First-principles data

When rhombohedral La<sub>2</sub>TeO<sub>6</sub> [R-3] is calculated with GW (G0W0@PBEsol), the calculated E<sub>g</sub> (direct) is 6.194 eV. Experiment gives La2TeO6 (P212121) a band gap of 4.3 eV (powder, diffuse reflectance).